| Formula | Symmetry | Case | experiment | Method | Remark | Result |
|---|---|---|---|---|---|---|
| TiMo3S8 | P-6m2 | -1% biaxial strain in the (0001) plane | - | r2SCAN+D3(BJ) | - | cell parameter a 3.172 angstrom; lattice parameter c 24.55 angstrom; density 4.596 g/cc; mean nearest-neighbour distance 2.398 angstrom; shortest bond length from Mo to its first coordination sphere 2.400 angstrom; d_max from Mo to its first coordination shell 2.401 angstrom |
| MgZnO2 | P3m1 | - | Mg0.5Zn0.5O (alloy): band gap = 4.5 eV (film) | GW (G₀W₀@PBE) | - | calculated band-gap energy 3.58 eV |
| W2PtS4Se2 | Cm | - | - | PBE+D3(BJ) | - | cell volume per atom 19.3 Å³ per atom |
| titanium ruthenium oxide TiRuO3 | R3c | - | - | r2SCAN meta-GGA | - | electron band mass 1.44 m0 |
| strontium lead manganese oxide Sr2PbMnO6 | P-3m1 | - | - | PBE0 | not the ground state | calculated band-gap energy 3.27 eV |
| W4Se7Te | Cm | +0.8% uniaxial strain along [010] | - | GFN1-xTB (tight binding) | - | cell volume per atom 19.0 Å³ per atom |
| Cu | - | - | - | MS2 | - | DOS near EF (about ±0.2 eV) 0.295 states/eV per atom; average electron speed at the Fermi level 10.98 10⁵ m/s |
| SiO2 | Ima2 | +0.75% uniaxial strain along [100] | - | Tersoff (force field) | - | energy relative to the unstrained structure 0.131 meV/atom; tension-positive uniaxial stress 0.317 GPa |
| Cr3PO7 | R3m | - | - | r2SCAN meta-GGA | - | net magnetic moment μ 0.82 μB per atom |
| titanium palladium germanide TiPdGe | P-62m | -3% biaxial strain in the (0001) plane | unstrained TiPdGe (P-62m): volume = 15.52 Å³/atom (293 K, diffraction) | DFT (PBEsol) | - | cell volume per atom 14.9 Å³ per atom |
| NbSSe | - | freestanding sheet, +0.75% biaxial strain in its plane | - | DFT-LDA | - | DOS near EF (about ±0.2 eV) 0.902 states/eV per atom; energy relative to the unstrained structure 1.443 meV/atom; mean normal membrane stress (tension positive) 1.037 N/m |
| CsCl-type ScMg | - | - | - | PET-OMat-S (machine-learned potential) | - | cell volume per atom 23.3 Å³ per atom |
| barium scandium iron oxide Ba2ScFeO5 | Imma | - | - | PBE+U | - | formation enthalpy -2.99 eV/atom |
| GeSi3 | P3m1 | - | - | DFT (PBEsol) | - | cell volume per atom 20.6 Å³ per atom |
| InGaAl8As10 | Cm | - | - | GFN1-xTB (tight binding) | - | cell volume per atom 22.3 Å³ per atom |
| CuAlSb4O12 | P2/m | - | - | r2SCAN meta-GGA | doubtful: it includes the strain energy of another functional's geometry | formation enthalpy -1.53 eV/atom |
| TiAl | P4/mmm | on the lattice of MnAl | unstrained TiAl (γ, P4/mmm): shear modulus = 75.7 GPa (298 K), Young's modulus = 185 GPa (298 K) | DFT (PBE) | - | DOS near EF (about ±0.2 eV) 0.792 states/eV per atom; average electron speed at the Fermi level 4.045 10⁵ m/s; Voigt–Reuss–Hill shear modulus 95.14 GPa; E_VRH 250.9 GPa; second-order elastic constant C11 321.1 GPa; second-order elastic constant C12 160.8 GPa |
| CaB2PtO6 | R-3 | +1.5% biaxial strain in the (10-10) plane | - | SCAN | doubtful | hole effective mass (harmonic mean over directions) 2.183 m0 |
| Ca4IBr7 | Cm | - | - | PET-OMAD-S (machine-learned potential) | - | formation enthalpy -2.11 eV/atom |
| La2O2Se | P-3m1 | -2% uniaxial strain along [0001] | - | TPSS | - | hole effective mass (harmonic mean over directions) 1.047 m0 |
| calcium cadmium oxide CaCdO2 | P4/mmm | - | - | PET-OMAD-S (machine-learned potential) | - | lowest Γ-point phonon frequency excluding acoustic modes (imaginary reported as negative) 126.9 cm^-1 |
| gallium arsenide GaAs | P6_3/mmc | - | GaAs (zincblende, F-43m): Debye temperature = 344 K (300 K) | GFN1-xTB (tight binding) | - | Debye temperature derived from elastic moduli 204.4 K |
| Sn2GeSiSe8 | Cmm2 | - | - | revPBE | doubtful: it includes the strain energy of another functional's geometry | formation enthalpy 0.03 eV/atom |
| tantalum molybdenum sulfide TaMoS4 | Cm | +1.5% biaxial strain in the (100) plane, other dimensions held | - | PBE+D3(BJ) | - | mean nearest-neighbour distance 2.431 angstrom; shortest bond length from Mo to its first coordination sphere 2.426 angstrom; d_max from Mo to its first coordination shell 2.430 angstrom |